1. ordered In1.5Al0.5NAs (No. 8): r²SCAN lattice constant a 14.33 Å, lattice constant b 3.678 Å, lattice constant c 6.711 Å, density 5.789 g/cm³, mean distance to the nearest neighbour 2.216 Å, β of the conventional cell 117.0 °
2. calcium iridium oxide CaIrO3, (001) surface slab, approximately 10 Å thick, with Se on the outermost O sites: r²SCAN (remark: doubtful) work function 4.48 eV
3. intermetallic RhAuGa3 (No. 12), (110) face, 8.7-Å-thick slab: optB88-vdW (remark: doubtful: it includes the strain energy of another functional's geometry) surface energy 0.71 J/m²
4. magnesium tin nitride MgSnN2 (No. 33), (100) face, 14.8-Å-thick slab: HSE06 calculated band gap 1.29 eV [measured: bulk MgSnN2 (alloy, Fm-3m): band gap = 2.3 eV]